DFT results

PBEsol gives rhombohedral PbZnSiS4 (R3m) (-1.5% isotropic strain within the (0001) plane) a density of states within about 0.2 eV of the Fermi energy of 0.231 states/eV per atom. PBE predicts that LiH (Fm-3m) (-2% uniaxial strain along [111]) has a lattice parameter a of 3.978 Å, a density of 0.839 g/cm3, a mean nearest-neighbour distance of 1.989 Å, a d_min(H–first shell) of 1.989 Å, a maximum distance from H to its first-shell neighbors of 1.989 Å and a ⟨ε_⊥⟩ of 0.104 %. Measurements on unstrained LiH (Fm-3m) find a = 4.1 Å. Measurements on unstrained LiH (rock salt, Fm-3m) find a density of 0.77 g/cm³ (X-ray density). PBEsol gives rhombohedral Ti3VO6 (R3) (+0.75% [11-20] uniaxial strain) (remark: doubtful: the average over energy may be far from the value at the Fermi level itself, and can even change the other way) a near-E_F spin polarization of -41.99 %. GLLB-SC gives trigonal YScGaN3 (P3m1) a conduction-band effective mass of 0.44 m_0. r2SCAN predicts that Ga3As2Sb (P3m1) has a V/N of 24.8 A^3/atom. rev-vdW-DF2 predicts that Hf2ZrSe4Te2 (P3m1) has a V/N of 26.5 A^3/atom. SevenNet-l3i5 (machine-learned potential) gives VMnO3 (R32) a V/N of 11.0 A^3/atom. PBE+D3(BJ) predicts that tetragonal InGa2As3 (I-4m2) (remark: without LO-TO splitting) has a highest phonon wavenumber at q = 0 (without LO–TO splitting) of 255 cm⁻¹. HSE06 predicts that tetragonal AlTaO4 (P-4m2) (in the unit cell of ScTaO4) has a calculated direct band gap of 4.006 eV. PET-OMat-S (machine-learned potential) predicts that wurtzite InSb (P6_3mc) has a bulk modulus B_0 of 40 GPa. In experiments on InSb (phase not stated), the bulk modulus is 46.9 GPa (298 K, cubic, from single-crystal elastic constants). LDA predicts that rhombohedral NaTiO2 (R3m) has a calculated band-gap energy of 0.00 eV. MACE-MPA-0 (machine-learned potential) predicts that hexagonal LaRu3Si2 (P6/mmm) has a V/N of 17.0 A^3/atom. Experimentally, LaRu3Si2 (P63/m) has a volume of 16.55 Å³/atom (diffraction). PBEsol predicts that YNbO4 (I-4m2) (-1% uniaxial strain along [110]) has a V/N of 14.5 A^3/atom. When unstrained YNbO4 (C2/c) is measured, the volume is 12.36 Å³/atom (diffraction). PBE predicts that hexagonal ReO3 (P6_322) (-1.5% isotropic strain within the (0001) plane) has a lowest q = 0 optical phonon frequency ν_opt (minus sign if imaginary) of 200.9 cm⁻¹. SevenNet-l3i5 (machine-learned potential) predicts that orthorhombic Cs2TaPAs (Immm) (remark: doubtful: it relaxed to a cell whose proportions differ from the given one's by over 8%; without LO-TO splitting) has a highest phonon wavenumber at q = 0 (without LO–TO splitting) of 288 cm⁻¹. BLYP gives tetragonal Zn2PCl (P-4m2) (remark: without LO-TO splitting) a highest phonon wavenumber at q = 0 (without LO–TO splitting) of 338 cm⁻¹.